Pb3As2O8 (C2); PBE+U; average volume per atom: 16.2 A^3/atom; vs expt.: Pb3As2O8 (P21/c): volume 15.04 Å³/atom (diffraction)
Sn (Fm-3m); GFN1-xTB (tight binding); average volume per atom: 20.1 A^3/atom; vs expt.: Sn (I41/amd): volume 27.05 Å³/atom (diffraction)
HfZrTi2N4 (Pmmm), +1.6% biaxial strain in the (010) plane; MACE-MPA-0 (machine-learned potential); average volume per atom: 11.2 A^3/atom
Pb2CGe (Cm); r2SCAN; average volume per atom: 24.8 A^3/atom